DFT results

## InGaSb2(11-20) surface (P3m1, No. 156), thickness t = 8.9 Å
GGA-PBEsol results
calculated minimum vertical band gap: 1.113 eV
experiment: bulk Ga0.5In0.5Sb (alloy, F-43m): band gap 0.43 eV

## Al2B2PN3 (P3m1)
GGA-PBE results
volume per atom: 10.0 Å^3/atom

## wurtzite boron monophosphide(10-10) surface, thickness t = 16.5 Å
PBE+D4 results
ionization potential (IP): 5.00 eV

## AgCoAl(110) surface (I4mm, No. 107), thickness t = 12.2 Å
MACE-MPA-0 (machine-learned potential) results
surface energy per unit area: 1.40 J/m²

## trisodium orthovanadate (I-42m, No. 121), neutral vanadium antisite on the Na site (site 1 of 2), +2.4% biaxial strain in the (001) plane, 32-atom supercell
r²SCAN results
calculated largest Eg near the Fermi energy: 2.838 eV
calculated highest occupied to lowest unoccupied eigenvalue gap: 0.000 eV

## In3NPAs (Imm2)
SevenNet-0 (machine-learned potential) results
remark: without LO-TO splitting
ω_max(Γ): 367 cm⁻¹

## BaNa2S2(11-20) surface (P-3m1, No. 164), thickness t = 11.4 Å
GGA-PBEsol results
surface energy per unit area: 0.55 J/m²

## GaAlAsSb (R3m, No. 160), Pb_{Al} center, site fraction 1/7
MACE-MPA-0 (machine-learned potential) results
substitutional energy: 1.03 eV

## RbLaO2 (R-3m, No. 166), neutral O_{i} center, 28-site supercell
PBE+D4 results
calculated largest Eg near the Fermi energy: 3.321 eV
calculated highest occupied to lowest unoccupied eigenvalue gap: 3.321 eV

## Cs2MoTlF6(110) surface (Fm-3m, No. 225), thickness t = 6.8 Å
DFT-LDA results
conduction band minimum below the vacuum level: 1.85 eV

## CdHg2S3 (P3m1), Li substituting for Cd, 1 in 4
GGA-PBE results
unit-cell edge length a: 4.201 Å
unit cell dimension c: 10.25 Å
mean dopant–neighbour distance over the 4 closest atoms: 2.460 Å
relative change in volume per atom: -2.359 %

## Mo3ReS8 (Pm, No. 6), 2D sheet, 2-layer-thick film
PBE+D3(BJ) results
mean nearest-neighbour (NN) spacing: 2.395 Å
height difference Δz between the highest and lowest atoms: 9.220 Å
mean interlayer d-spacing: 6.018 Å

## AlGa3P4 (P-43m, No. 215)
PET-MAD-S 1.6 (machine-learned potential) results
volume per atom: 20.3 Å^3/atom

## KRb3Bi8 (P-4m2, No. 115)
r²SCAN+D3(BJ) results
density of states within about 0.4 eV of the Fermi energy: 0.500 states/eV per atom

## Cd5SeTe4 (Cm)
HSE06@PBE results
calculated largest Eg near the Fermi energy: 1.090 eV
calculated highest occupied to lowest unoccupied eigenvalue gap: 1.090 eV
experiment: Cd5SeTe4 (alloy, F-43m): band gap 1.43 eV (photoluminescence)

## WMo5 (P2/m), (100) surface, 10.9 Å film
GGA-PBEsol results
WF: 4.08 eV

## PdTa2S2Se4 (C2/m)
PBE+D3(BJ) results
mean interlayer d-spacing: 5.984 Å

## SnSi2O6 (C2/c, No. 15)
GGA-PBE results
volume per atom: 12.6 Å^3/atom

## BaSrCuO3 (C2/m)
MACE-MPA-0 (machine-learned potential) results
remark: without LO-TO splitting
ω_max(Γ): 481 cm⁻¹

## rock-salt BaS (Fm-3m), (001) surface, 12.9 Å film
PBE+D3(BJ) results
conduction band minimum below the vacuum level: 2.10 eV
experiment: BaS (cubic, Fm-3m): electron affinity 0.84 eV (800 K)

## ZrHfCN (P4/mmm, No. 123), neutral v_{N} center, supercell size: 32 atoms, reference: pure elements
GGA-PBE results
remark: doubtful: it includes the strain energy of another functional's geometry
E_f: 3.62 eV

## 15R-SiC (R3m), As substituting for C (site 3 of 5), 1 in 20
GGA-PBEsol results
unit-cell edge length a: 3.117 Å
unit cell dimension c: 38.28 Å
mean dopant–neighbour distance over the 4 closest atoms: 2.221 Å
relative change in volume per atom: 3.719 %

## MnSb2F12, Sn_{Sb} center in a sheet, 16.7% Sn-doped
r²SCAN+rVV10 results
total spin magnetic moment of the cell: 14 μ_B
largest atomic spin magnetic moment: 4.201 μ_B

## BaCu2PAs (I4mm), (100) surface, 4.1 Å film
GGA-PBEsol results
mean nearest-neighbour (NN) spacing: 2.440 Å
film thickness measured between the outermost atomic centers: 4.190 Å
smallest interatomic separation: 2.237 Å